Calculations on a 2D sheet of Sn4GeS4Se6 (Cm, no. 8) (1 layer) with HSE06+D3(BJ) yield a calculated bandgap energy of 1.36 eV.
With HSE03, we obtain for MgLu2TiO6 (0 1 0) (P2_1/c, no. 14) (11.1 Å film) a calculated bandgap energy of 4.59 eV.
Calculations on SrSn4 (1 1 0) (Cmcm, no. 63) (4.6 Å film) with HSE06 yield a calculated bandgap energy of 0.00 eV. Experiment gives bulk SrSn4 (Cmcm) a band gap of 0 eV (a metal, no gap).
With PBEsol, we obtain for La2Ru2Al (1 0 0) (Immm, no. 71) (4.0 Å film) a calculated bandgap energy of 0.00 eV.
With PBEsol, we obtain for Ta6Cr5Mn (0 0 1) (Immm, no. 71) (19.4 Å film) a calculated bandgap energy of 0.00 eV.
Calculations on FeIr2 (1 0 0) (C2/m, no. 12) (9.3 Å film) with r2SCAN+rVV10 (remark: not the ground state) yield a calculated bandgap energy of 0.00 eV.
With PBEsol, we obtain for MnRuNiGa (F-43m, no. 216) a calculated bandgap energy of 0.00 eV.
Calculations on AuCu5 (10-10) (P-62m, no. 189) (7.8 Å film) with r2SCAN yield a calculated bandgap energy of 0.00 eV.